Computed values

We ran LDA on ScTi3N4 [Cmmm] and found that its bulk modulus is 297 GPa.

We ran r²SCAN on Pd2PtBi intermetallic [Pmma] and found that its bulk modulus is 149 GPa.

When α-bismuth telluride is calculated with r2SCAN+D4, the bulk modulus is 27 GPa. Experimentally, Bi2Te3 (R-3m) has a bulk modulus of 28.1 GPa (powder, equation-of-state fit below 3.2 GPa).

We ran r²SCAN on Cu1 Ge1 P1 Se1 [R3m] and found that its bulk modulus is 78 GPa.